Calculated properties

We ran r2SCAN+rVV10 on orthorhombic PbCuSeTe in Pmn2₁, no. 31 and found that its atomic volume is 27 Å³/atom.
When tetragonal ZrScMg in P4/nmm, no. 129 is calculated with HISS, the atomic volume is 24 Å³/atom.
When orthorhombic AlIn₃P₂As₂ in Amm2, no. 38 is calculated with optPBE-vdW, the atomic volume is 27 Å³/atom.
When rhombohedral NaCsS in R3̄m, no. 166 is calculated with HSE06, the atomic volume is 35 Å³/atom. Measurements on NaCsS (P4/nmm) find a volume of 30.43 Å³/atom (diffraction).
When delafossite CuInO2 in R-3m is calculated with PET-MAD-S 1.6+D3(BJ) (machine-learned potential), the atomic volume is 14 Å³/atom. In experiments on CuInO2 (R-3m), the volume is 13.60 Å³/atom (diffraction).
We ran Stillinger-Weber (force field) on rhombohedral Zn₂Cd₃Se₂Te₃ in R3m, no. 160 (ε_biax = -0.75% in the (0001) plane) and found that its atomic volume is 29 Å³/atom.
When Rb2Na2MgZn3As4 in Fmm2 is calculated with PET-OMat-S+D3(BJ) (machine-learned potential), the atomic volume is 24 Å³/atom.
We ran r2SCAN on monoclinic Mg₂Sr₃BaP₄ in Cm, no. 8 and found that its atomic volume is 28 Å³/atom.
We ran PBEsol on rhombohedral SrCO₃ in R3m, no. 160 (uniaxial strain ε = +2% along [11̄00]) and found that its atomic volume is 13 Å³/atom. In experiments on unstrained SrCO3 (Pnma), the volume is 12.84 Å³/atom (diffraction).
We ran PBEsol on monoclinic Zn₂CdMgTe₃Se in Cm, no. 8 and found that its atomic volume is 29 Å³/atom.
We ran EAM (force field) on orthorhombic CuAgNiCo in Pmm2, no. 25 and found that its atomic volume is 13 Å³/atom.
We ran GFN1-xTB (tight binding) on Ti in P6/mmm and found that its atomic volume is 18 Å³/atom. When Ti (P63/mmc) is measured, the volume is 17.64 Å³/atom (diffraction).
We ran r2SCAN+D3(BJ) on tetragonal AuLa₂LiO₂Te₂ in P4̄m2, no. 115 (ε_biax = +0.75% in the (001) plane) and found that its atomic volume is 21 Å³/atom.
When tetragonal RuNi₂Mo in P4/mmm, no. 123 is calculated with BLYP, the atomic volume is 13 Å³/atom.
We ran r2SCAN-L on CrB-type ScSi in Cmcm (at 2.5 GPa) and found that its atomic volume is 18 Å³/atom.
We ran WC on Ga2Te5 in I4/m (+1.2% biaxial strain in the (001) plane) and found that its atomic volume is 31 Å³/atom.
When rhombohedral PbSn₂Au₃ in R32, no. 155 is calculated with r2SCAN+rVV10, the atomic volume is 23 Å³/atom.
We ran r2SCAN on NaBa2AgBr6 in R3 (at 1 GPa) and found that its atomic volume is 33 Å³/atom.
When Rb2HOBr in P21/m is calculated with r2SCAN+D3(BJ)-ATM, the atomic volume is 26 Å³/atom.
We ran MS0 on monoclinic Mg₅Se₂STe₂ in Cm, no. 8 and found that its atomic volume is 28 Å³/atom.
We ran PET-MAD-S 1.6 (machine-learned potential) on InGaB2P4 in Amm2 and found that its atomic volume is 17 Å³/atom.
When hexagonal Pt₅W in P6̄2m, no. 189 (under 6 GPa pressure) is calculated with HSE06, the atomic volume is 15 Å³/atom.
We ran r2SCAN on monoclinic CuTa₂ in P2₁/m, no. 11 and found that its atomic volume is 16 Å³/atom.
We ran r2SCAN on BaSiSe3 in C2/m and found that its atomic volume is 29 Å³/atom.
We ran MACE-MPA-0 (machine-learned potential) on rhombohedral Pb₂Ge₂STe₃ in R3m, no. 160 and found that its atomic volume is 30 Å³/atom.
We ran MACE-MPA-0 (machine-learned potential) on rhombohedral IrMnO₃ in R3̄, no. 148 (remark: not the ground state) and found that its atomic volume is 12 Å³/atom.
We ran r2SCAN on orthorhombic Sn₂CaSrO₆ in Amm2, no. 38 and found that its atomic volume is 13 Å³/atom.
When monoclinic Ni₃CoFe₈ in C2/m, no. 12 is calculated with r2SCAN, the atomic volume is 12 Å³/atom.
We ran WC on zinc-blende AlP (ε_biax = -0.5% in the (110) plane) and found that its atomic volume is 20 Å³/atom.
When rhombohedral GeNb₃C₃Sn in R3m, no. 160 is calculated with PBEsol, the atomic volume is 16 Å³/atom.
When B2 ReTi is calculated with r2SCAN+SOC, the atomic volume is 15 Å³/atom. Measurements on it find a volume of 15.16 Å³/atom (diffraction).
We ran r2SCAN on Ba2PdCuSb2 in P-6m2 and found that its atomic volume is 30 Å³/atom.